compound; space group; system; observed; functional; remark; result
ordered InSe₀.₂₅S₀.₇₅; P1; +0.75% (001) biaxial strain; -; r²SCAN+D3(BJ); -; "maximum distance from Se to its first-shell neighbors 2.689 Å; out-of-plane strain normal to (001) -0.260 %"
Mo₂Ta₃C₅; Immm; +1% (100) biaxial strain; -; GGA-PBE; -; atomic volume 11.1 Å^3/atom
HgCs₂O₂; I4/mmm; -2% (001) biaxial strain; -; SCAN; -; calculated smallest valence-to-conduction band gap at the same k-point 2.543 eV
ZnHgPI; Pmm2; -2% (001) biaxial strain; -; mBJ; doubtful; reciprocal of the direction-averaged inverse hole effective mass 0.517 m_e
WTaCN; R3m; -; -; LAK; -; E_form -0.34 eV per atom
ordered CdS₀.₈Se₀.₂; Cm; +3% (010) biaxial strain, out-of-plane dimension fixed; -; PET-OMAD-S (machine-learned potential); -; "E_strained − E_unstrained 17.45 meV atom⁻¹; average in-plane normal stress (+ tensile, − compressive) 3.456 GPa"
ScGaYN₃; Cm; -; -; PET-OMAD-S (machine-learned potential); -; lowest optical phonon frequency at Γ (imaginary shown as negative) 138.6 1/cm
AlSn₂; I4/mmm; at the lattice parameters of In₂Al; -; GGA-PBE; -; "mean nearest-neighbour (NN) spacing 3.094 Å; mean distance d_avg of the 12 nearest atoms from the Sn site 3.291 Å"
barium hexaboride; Pm3̄m; +3% (111) biaxial strain, out-of-plane dimension fixed; -; revPBE+D3(BJ); without LO-TO splitting; maximum zone-center phonon frequency (no LO-TO splitting) 1045 1/cm
L12 Pd₃Ti; Pm3̄m; -; volume 13.94 Å³/atom (diffraction); MACE-MPA-0 (machine-learned potential); -; atomic volume 15.1 Å^3/atom
Sn3Bi2; Pn-3m; -; -; LDA; doubtful; density of electronic states g(E) within roughly 0.2 eV on either side of the Fermi level 0.312 states/eV per atom
Rb3BiSbCl9; P3m1; -; -; GGA-PBEsol; -; electron effective mass 0.97 m_e
ordered Sn₀.₂₅Ge₀.₆₂₅Si₀.₁₂₅; I4̄2m; -1% (001) biaxial strain; -; LDA; -; atomic volume 23.8 Å^3/atom
Ta2MoVC4; R-3m; -; -; PET-OMAD-S (machine-learned potential); -; bulk modulus B 307 GPa
PbSn₃O₄; -; free-standing 2D crystal, in-plane uniaxial ε = +0.8%, ⊥ shortest lattice translation; -; HSE06@PBE; -; calculated smallest valence-to-conduction band gap at the same k-point 3.719 eV
Mo₃WS₃Se₅; P3m1; +2.4% (0001) biaxial strain; -; PBE+D3(BJ); -; "lattice constant a 3.306 Å; c-axis lattice parameter 24.80 Å; density ρ 6.811 g/cm^3; mean nearest-neighbour (NN) spacing 2.484 Å; shortest bond length from S to its first coordination sphere 2.428 Å; maximum distance from S to its first-shell neighbors 2.433 Å"